First-principles data

linear response in PBEsol gives LiScRuGe (#216) an electron-phonon coupling strength of 0.64. r²SCAN+rVV10 gives La3BeCl3 (#221) an E_compound − E_competing phases of 31 meV atom⁻¹ and a density of states at the Fermi level of 0.25 per eV per atom. r²SCAN+rVV10 with independent particles and r²SCAN+rVV10's gap predicts that RbK2As (#225) has an ion-clamped dielectric constant within the independent-particle approximation (IPA) of 6.21 and a spread in the absorption edge across light polarizations of 0.00 eV. Experimentally, Sr2SnO4 (Cmce) has an optical gap of 4.6 eV (roughly, at an unstated temperature, by optical absorption). B3LYP predicts that Ruddlesden-Popper Sr2SnO4 (I4/mmm) has a calculated smallest direct band-gap energy E_g,dir of 4.97 eV, a calculated SOC-corrected band gap of 4.60 eV and a D_calc of 5.59 g/cm^3. r²SCAN predicts that FeAsTe (P21/c) has a formation enthalpy of 0.00 eV per atom. r²SCAN gives LiPdH2 (R-3m) an atomic volume of 8.4 Å³ per atom. r²SCAN predicts that BaPdO2 (#123) has a formation enthalpy of -1.76 eV per atom. Experiment gives TlF (Pma2) a volume of 20.52 Å³/atom (diffraction). r²SCAN+rVV10 gives thallium fluoride (#215) an atomic volume of 20.8 Å³ per atom. DD-r²SCANH with spin-orbit coupling gives double perovskite Ba2YSbO6 (Fm-3m) a DD-r2SCANH minimum direct gap minus fundamental gap of 0.00 eV. r²SCAN predicts that YRhH3 (#63) has a D_calc of 6.45 g/cm^3, an E_compound − E_competing phases of -72 meV atom⁻¹, a cohesion energy of 4.01 eV per atom and a density of states at the Fermi level of 0.10 per eV per atom. DD-r²SCANH with spin-orbit coupling gives NbS2Br2 (#2) a DD-r2SCANH minimum direct gap minus fundamental gap of 0.03 eV. r²SCAN predicts that YCd4O(BO3)3 (Cm) has a net magnetization of 0.00 Bohr magnetons per atom. Boltzmann equation in PET-MAD (on a structure that the potential relaxed and DFT didn't) gives Cd2SnSiAs4 (#82) (temperature: 300, grain: 50) a Tr(κ_L)/3 at room temperature (BTE, ML interatomic potential) of 6.70 W/m·K, a κ_L along the highest-κ_L direction (BTE, MLIP, 300 K) of 6.90 W/m·K, a lattice thermal conductivity along the least conductive direction at room temperature (BTE, machine-learned potential) of 6.40 W/m·K, an anisotropy factor κ_lat(max)/κ_lat(min) at room temperature from the BTE with MLIP force constants of 1.07, a directionally averaged lattice thermal conductivity κ_L of the isotopically pure crystal at room temperature from the phonon BTE with an ML potential of 6.80 W/m·K and a mode-averaged relative phonon linewidth ⟨Γ/ω⟩ (MLFF + BTE, 300 K) of 1.1 %. HSE predicts that KNa2Nb2O2(PO4)3 (#15) has a calculated electronic band gap of 3.87 eV. r²SCAN gives As8O11 (#1) an atomic volume of 17.4 Å³ per atom. r²SCAN+rVV10 predicts that Pt4CuBi4 (#187) has a D_calc of 14.61 g/cm^3, an E_compound − E_competing phases of 148 meV atom⁻¹, a cohesion energy of 4.42 eV per atom and a density of states at the Fermi level of 0.48 per eV per atom. r²SCAN, for one domain at 0 K predicts that KTa3O5F6 (P-6) has an abs(d_33) of 0.0 pC/N. r²SCAN, from the optical spectrum predicts that Li3AlGe (#160) has an intraband plasma frequency of 3.51 eV. r²SCAN+rVV10 gives TlIn5S8 (#12) a D_calc of 5.25 g/cm^3, an E_compound − E_competing phases of 5 meV atom⁻¹ and a cohesion energy of 3.63 eV per atom. r²SCAN gives YHfF7 (#4) an ion-clamped dielectric constant (r²SCAN) of 2.19. r²SCAN gives KBiMo2O8 (I222) a D_calc of 4.83 g/cm^3 and a cohesion energy of 5.15 eV per atom. HSE gives Cs3AgO (#148) a calculated electronic band gap of 2.14 eV. Experimentally, ZrO2 (phase not stated) has a thermal conductivity of 2 W/(m K) (ceramic, stabilised). Boltzmann equation in PBEsol gives anatase-type zirconia (temperature: 300) an average lattice thermal conductivity at room temperature from the Boltzmann transport equation (PBEsol) of 10.46 W/m·K. r²SCAN gives Hg2Sb4O5Br4 (#15) a calculated electronic band gap of 2.40 eV.